First-principles data

| Compound | Space group | Case | Method | Remark | Result | experiment |
|---|---|---|---|---|---|---|
| Cs3Cu2I5 | Pnma | - | PBE+D3 | - | formation energy -0.97 eV per atom | - |
| L12 ScRh3 | - | - | MS2 | - | net magnetic moment 0.00 μB per atom | - |
| BaGd2ZnO5 | Pnma | - | r2SCAN+rVV10 | - | spin moment of Gd 6.86 μB | - |
| Cd4P2I3 | Pbca | on the r2SCAN+rVV10 structure | CAM-B3LYP | - | computed least direct gap 4.93 eV | - |
| L21 Ni2TiSn | - | - | revPBE | - | net magnetic moment 0.00 μB per atom | - |
| cubic lanthanum dihydride | - | - | DFT-LDA | - | formation energy -0.75 eV per atom | formation enthalpy -49.6 kcal/mol (dissociation pressure) |
| hexagonal tungsten carbide | P-6m2 | - | BEEF-vdW | - | elastic constant C33 941 GPa; elastic constant C44 300 GPa; elastic constant C66 235 GPa | C33 972 GPa (single crystal, ultrasonic pulse-echo), C44 328 GPa (single crystal) |
| wurtz-stannite Cu2MgSiS4 | - | - | r2SCAN meta-GGA | - | formation energy -0.85 eV per atom | - |
| spinel trinickel tetrasulfide | - | - | rVV10 | - | volume 15.5 Å³ per atom | volume 15.10 Å³/atom (diffraction) |
| BaDy2CuO5 | Pnma | - | HSEsol | 4f levels left out | computed least direct gap 3.68 eV | - |
| boron sulfide-I | - | r2SCAN+rVV10 optimized structure | diffusion Monte Carlo | - | cohesive energy 4.66 eV per atom | B2S3 (phase not stated): cohesive energy 4.4 eV per atom (heats of formation) |
| KV4O10 | Cmcm | - | vdW-DF2 | without LO-TO splitting | highest zone-center phonon frequency 1001 cm⁻¹ | - |
| BeTe | F-43m | - | BLYP | - | electronic permittivity 7.06 | electronic permittivity 6.9 |
| gamma-nickel orthosilicate | - | - | MS2 | - | spin moment of Ni 1.64 μB | Ni2SiO4 (Pnma): ordered moment 2.08 μB (for Ni, the larger of two sites' moments, at 2 K, by neutron diffraction, on a powder) |
| B1 silver fluoride | - | - | PET-OMat, harmonic, on a structure that the potential relaxed and DFT didn't | without LO-TO splitting | highest zone-center phonon frequency 165 cm⁻¹ | zone-centre TO phonon 5.1 THz (NaCl structure) |
| ordered In0.5Al0.5P | I-42d | - | r2SCAN0 | - | volume 22.6 Å³ per atom | - |
| palmierite-type strontium phosphate | - | - | r2SCAN meta-GGA | - | isotropic shear modulus 49.4 GPa; isotropic Young's modulus 127 GPa; isotropic Poisson's ratio 0.281; elastic constant C11 159 GPa; elastic constant C12 65.9 GPa; elastic constant C13 55.0 GPa | - |
| cesium thiocyanate | Pnma | - | rVV10 | - | bulk modulus 18 GPa | bulk modulus 13.2 GPa (adiabatic) |
| γ-copper(I) iodide | - | - | SCAN | - | isotropic shear modulus 16.6 GPa; isotropic Young's modulus 44.2 GPa; isotropic Poisson's ratio 0.330; elastic constant C11 56.1 GPa; elastic constant C12 36.9 GPa; elastic constant C13 36.9 GPa | C11 45.1 GPa (sphalerite), C12 30.7 GPa (sphalerite) |
| orthorhombic vanadium pentoxide | Pmmn | r2SCAN+rVV10 optimized structure | HISS | - | computed band gap 4.01 eV | optical gap 2.3 eV (orthorhombic layered (Pmmn), single crystal, 300 K, transmission EELS) |
| Cr5Ge3 | I4/mcm | - | PBE+D3 | - | lattice constant a 9.235 Å; lattice constant c 4.662 Å | a = 9.41, c = 4.783 Å (D8_m (W5Si3 type)) |
| yellow-phase cesium tin iodide | Pnma | - | DFT (PBEsol) | - | volume 42.7 Å³ per atom | volume 43.59 Å³/atom (300 K, diffraction) |
| NaCl-type lithium iodide | - | - | HSE06 hybrid DFT | - | computed least direct gap 5.30 eV | band gap 6.0 eV |
| 2-MnP4 | P-1 | - | PBE0 | - | lattice constant a 5.068 Å; lattice constant b 5.781 Å; lattice constant c 5.826 Å; cell angle α 107.46 degrees; cell angle β 115.96 degrees; cell angle γ 93.79 degrees | a = 5.861, b = 5.104, c = 5.836 Å (diffraction, on the paper's own axes) |
| Tl4CdI6 | P4/mnc | - | HSE06 hybrid DFT | - | volume 40.1 Å³ per atom | volume 37.19 Å³/atom (293 K, diffraction) |
| wolframite-type magnesium molybdate | P2/c | - | DFT (PBE) | - | volume 11.2 Å³ per atom | MgMoO4 (C2/m): volume 13.23 Å³/atom (293 K, diffraction) |
| lanthanum dititanate | P21 | - | RPBE | - | volume 13.6 Å³ per atom | volume 12.65 Å³/atom (diffraction) |
| Hf3Ge2 | P4/mbm | - | HSEsol | - | volume 18.4 Å³ per atom | - |
| defect chalcopyrite HgIn2Te4 | I-4 | - | B3LYP | - | formation energy -0.42 eV per atom | - |
| BiCu3O2(SeO3)2Cl | Pmmn | geometry: r2SCAN | HSE06 hybrid DFT | on the structure from r²SCAN, of the electrons alone, at long wavelengths | refractive index 1.98; birefringence 0.0989 | - |
| NaYbS2 | R-3m | - | DFT (PBEsol) | - | formation energy -1.61 eV per atom | - |
| inverse spinel cobalt ferrite | Imma | - | r2SCAN0 | - | computed band gap 3.42 eV | - |